{"formula": "Sr₂ScO₄", "sg": "I4/mmm, #139", "xc": "hybrid DFT (HSE06)", "remark": "doubtful: the average over energy may be far from the value at the Fermi level itself, and can even change the other way", "average DOS within approximately ±0.2 eV of the Fermi level [states/eV per atom]": 0.771}
{"formula": "HfNbAg", "sg": "P4/nmm, #129", "xc": "DFT (r2SCAN)", "average DOS within approximately ±0.2 eV of the Fermi level [states/eV per atom]": 0.784}
{"formula": "WAlO₄", "sg": "Cmmm, #65", "xc": "SCAN", "average DOS within approximately ±0.2 eV of the Fermi level [states/eV per atom]": 0.145}
{"formula": "HfTaAu", "sg": "P4/nmm, #129", "xc": "LDA (VWN)", "average DOS within approximately ±0.2 eV of the Fermi level [states/eV per atom]": 0.792}
{"formula": "Pd₃Au", "sg": "I4/mmm, #139", "case": "P = 8 GPa", "xc": "DFT (r2SCAN)", "average DOS within approximately ±0.2 eV of the Fermi level [states/eV per atom]": 1.436, "Fermi velocity averaged over the Fermi surface [10⁵ m/s]": 2.584}
{"formula": "MoNiGe", "sg": "Imma, #74", "xc": "DFT-PBEsol", "average DOS within approximately ±0.2 eV of the Fermi level [states/eV per atom]": 0.646, "Voigt–Reuss–Hill shear modulus [GPa]": 107.0, "VRH-averaged elastic modulus E [GPa]": 279.1, "direction-averaged Drude plasma frequency [eV]": 2.922, "⟨ρλ⟩ (orientational average) [10⁻¹⁶ Ω m²]": 17.41, "VRH Poisson's ratio": 0.303}
{"formula": "NbV₂N", "sg": "C2/m, #12", "xc": "DFT-PBEsol", "average DOS within approximately ±0.2 eV of the Fermi level [states/eV per atom]": 0.649, "Fermi velocity averaged over the Fermi surface [10⁵ m/s]": 3.132, "Voigt–Reuss–Hill shear modulus [GPa]": 106.2, "VRH-averaged elastic modulus E [GPa]": 277.2, "direction-averaged Drude plasma frequency [eV]": 4.096, "⟨ρλ⟩ (orientational average) [10⁻¹⁶ Ω m²]": 11.49}
{"formula": "Y4Ru3In", "sg": "P4/mmm", "case": "on the lattice of Sc4Ru3In", "xc": "HSE12s", "average DOS within approximately ±0.2 eV of the Fermi level [states/eV per atom]": 0.381}
{"formula": "TiZnAl", "sg": "Immm, #71", "xc": "vdW-DF-cx", "average DOS within approximately ±0.2 eV of the Fermi level [states/eV per atom]": 0.401}
{"formula": "WRu", "sg": "Pm3̄m, #221", "case": "in the TiRu lattice", "xc": "DFT-PBEsol", "average DOS within approximately ±0.2 eV of the Fermi level [states/eV per atom]": 1.731, "Fermi velocity averaged over the Fermi surface [10⁵ m/s]": 3.738, "spin polarization near E_F [%]": 13.61}
{"formula": "Ti₄RuCu", "sg": "P4/mmm, #123", "case": "in the Ti₄RuAg lattice", "xc": "HSE03", "average DOS within approximately ±0.2 eV of the Fermi level [states/eV per atom]": 0.536}
{"formula": "CrFeCoPb", "sg": "F4̄3m, #216", "xc": "DFT (LDA)", "average DOS within approximately ±0.2 eV of the Fermi level [states/eV per atom]": 0.960, "Fermi velocity averaged over the Fermi surface [10⁵ m/s]": 1.388, "spin polarization near E_F [%]": 88.26, "maximum local spin moment [Bohr magnetons]": 1.844}
{"formula": "Zr₄TiAg", "sg": "P4/mmm, #123", "xc": "optB88-vdW", "average DOS within approximately ±0.2 eV of the Fermi level [states/eV per atom]": 1.210}
{"formula": "Al₄N₂PAs", "sg": "P3m1, #156", "xc": "WC", "average DOS within approximately ±0.2 eV of the Fermi level [states/eV per atom]": 0.064}
{"formula": "MnCo₃", "sg": "Pm3̄m, #221", "xc": "WC", "average DOS within approximately ±0.2 eV of the Fermi level [states/eV per atom]": 1.758, "Fermi velocity averaged over the Fermi surface [10⁵ m/s]": 2.273, "spin polarization near E_F [%]": -7.45, "maximum local spin moment [Bohr magnetons]": 2.489, "measured": "Co0.75Mn0.25 (alloy, Fm-3m): ordered moment = 0.6 μB (for Co, average moment)"}
{"formula": "MgPtSi", "sg": "P4/nmm, #129", "case": "in the MgNiSi lattice", "xc": "AM05", "average DOS within approximately ±0.2 eV of the Fermi level [states/eV per atom]": 0.362}